DFT results

Pd, neutral vacancy, 27-atom cell, from the pure elements
functional: MEAM (force field)
formation energy: 1.52 eV
expt.: Pd (fcc, Fm-3m): vacancy formation energy = 1.85 eV

tetragonal Ni2AuSn (space group P4/mmm), Cd on the Sn site, 1 in 8
functional: GGA-PBE
lattice constant a: 4.121 Å
lattice constant c: 3.515 Å
mean distance from the doped site to its 12 nearest neighbours: 2.808 Å
change in volume per atom: -0.194 %

orthorhombic BN (space group Cmc21), Si on the N site, under +1% of biaxial strain in the (11-20) plane, 1 in 16
functional: WC
remark: doubtful: it includes the strain energy of another functional's geometry
substitution energy: 11.05 eV

ScTaRu2 (space group Fm-3m), (110) surface, 11.1 Å film
functional: GGA-PBEsol
surface energy: 2.61 J/m²

Ga2AlPAs2 (space group I-4m2)
functional: GGA-PBEsol
lattice constant a: 3.954 Å
lattice constant c: 16.78 Å
density: 4.395 g/cm³
mean distance to the nearest neighbour: 2.412 Å
shortest distance between two atoms: 2.380 Å

α-GeTe
functional: SCAN
volume: 26.6 Å³ per atom
expt.: GeTe (Fm-3m): volume = 26.81 Å³/atom (diffraction)

rhombohedral Zn2SSe (space group R3m), neutral Zn monovacancy (next to 3 S and 1 Se), 28-atom cell
functional: GGA-PBE
remark: doubtful: the moment doesn't fit the electron count, so bands are partly filled on this k-mesh
net spin moment of the cell: 0.521 μB
largest spin moment on one atom: 0.076 μB

ε-InSe (space group P-6m2), Pb on the In site (site 2 of 2), under +1.5% of biaxial strain in the (0001) plane, 1 in 16
functional: PBE+D3(BJ)
remark: doubtful: the moment doesn't fit the electron count, so bands are partly filled on this k-mesh
calculated gap between filled and empty levels: 0.000 eV

thortveitite-type In2Ge2O7 (space group C2/m), (110) surface, 10.5 Å film
functional: MACE-MPA-0 (machine-learned potential)
surface energy: 0.73 J/m²

orthorhombic SnGeHfSiO8 (space group Imm2)
functional: HSE
remark: doubtful: it includes the strain energy of another functional's geometry
energy of mixing from SnGeSi2O8 and SnGeHf2O8 in the Imm2 structure: 40.30 meV/atom

zinc-blende SnGe, (110) surface plane, 4.3 Å film, hydrogen-capped
functional: r²SCAN
ionization energy: 5.04 eV

PtS2, ultrathin sheet, under +2% of biaxial strain in its plane
functional: GGA-PBEsol
ionization energy: 6.29 eV

triclinic GeSi2 (space group P-1), neutral Ge monovacancy (next to 2 Ge and 2 Si), 24-atom cell
functional: GGA-PBE
remark: doubtful
net spin moment of the cell: 0.104 μB
largest spin moment on one atom: 0.014 μB

orthorhombic RuNiGe2 (space group Pmc21), (010) surface plane, 6.2 Å film
functional: GGA-PBEsol
mean distance to the nearest neighbour: 2.347 Å
distance between the film's outermost nuclei: 5.105 Å
shortest distance between two atoms: 2.323 Å

InN, Ge on the N site, 1 in 18
functional: r2SCAN+D3(BJ)-ATM
largest spin moment on one atom: 0.194 μB

CuPt-ordered In2AsSb (space group R3m)
functional: GGA-PBE
density of states within about 0.4 eV of the Fermi level: 0.039 states/eV per atom

orthorhombic PtCu5 (space group Cmmm), (010) surface plane, 16.1 Å film
functional: GGA-PBEsol
work function: 4.71 eV

Sc2AlN3, thin (001)-oriented layer, about 13 Å thick, with Ga for the outermost Sc
functional: GGA-PBE
calculated smallest direct gap: 0.408 eV

monoclinic TaNbAl6 (space group C2/m)
functional: r²SCAN
remark: doubtful: it includes the strain energy of another functional's geometry
formation energy: -0.43 eV per atom

kesterite Cu2ZnGeTe4, Co on the Cu site (site 1 of 2), under +0.8% of biaxial strain in the (001) plane, 12.5% Co
functional: GGA-PBEsol
lattice constant a: 6.023 Å
lattice constant c: 11.76 Å
mean distance from the doped site to its 4 nearest neighbours: 2.456 Å
change in volume per atom: -0.283 %

rhombohedral TiAlGa2O6 (space group R3)
functional: WC
magnetic moment: 0.10 μB per atom

rhombohedral HfTaC2 (space group R-3m)
functional: optB88-vdW
density of states within about 0.4 eV of the Fermi level: 0.261 states/eV per atom

orthorhombic MoReS4 (space group Pmma), ultrathin sheet, 1 layer
functional: GGA-PBE
work function: 4.50 eV

orthorhombic Pt3PdSi2 (space group C222), Au on the Pd site, 1 in 4
functional: GGA-PBEsol
density of states within about 0.4 eV of the Fermi level: 0.311 states/eV per atom